wurtzite MgSe in P63mc, +2.25% uniaxial strain along [1-100], other dimensions held by PET-OMat-S+D3(BJ) (machine-learned potential) (remark: without LO-TO splitting) → highest zone-center phonon 286 cm-1
In3PAs2 in P3m1 by SCAN → theoretical smallest direct gap 0.152 eV [experiment: In3PAs2 (alloy, F-43m): band gap = 0.7 eV (0 K, transmission edge and photoluminescence)]
Zr6AlC in R-3 by MACE-MPA-0 (machine-learned potential) → formation energy -0.31 eV/atom
LaAgOSe in P4/nmm, -1% uniaxial strain along [001] by PBEsol → volume 19.1 Å³/atom
HfPtS3Se in P3m1 by HSE06+D3(BJ) → highest zone-centre vibration of the computed cell 351.4 cm⁻¹
LuSbCl6 in C2 by rVV10 (remark: without LO-TO splitting) → highest zone-center phonon 255 cm-1
MgZn3O2S2 in C2 by HSE06 → volume 15.7 Å³/atom
L12 FePt3, -1.6% biaxial strain in the (001) plane by PBEsol (remark: not the ground state) → magnetic moment 1.06 μB/atom [experiment: unstrained FePt3 (disordered fcc, Fm-3m): saturation moment per atom = 1 μB (disordered by cold working, low temperature)]
CdPbAs2 in I-42d by PET-OMat-S+D3(BJ) (machine-learned potential) → volume 29.9 Å³/atom
Rh7In in Fm-3m by HSEsol → theoretical band gap 0.00 eV
ZrMo2O8 in C2/c, -2% uniaxial strain along [100] by PET-MAD-S 1.6 (machine-learned potential) → volume 13.1 Å³/atom [experiment: unstrained ZrMo2O8 (C2/c): volume = 13.00 Å³/atom (diffraction)]
Mg2ZnCdS4 in I-4 by PET-MAD-S 1.6 (machine-learned potential) → shear modulus (Hill average) 22.48 GPa, Young's modulus (Hill average) 60.28 GPa, highest zone-centre vibration of the computed cell 361.8 cm⁻¹, Poisson's ratio (Hill average) 0.341, longitudinal speed of sound in a polycrystal 5.331 km/s, transverse speed of sound in a polycrystal 2.619 km/s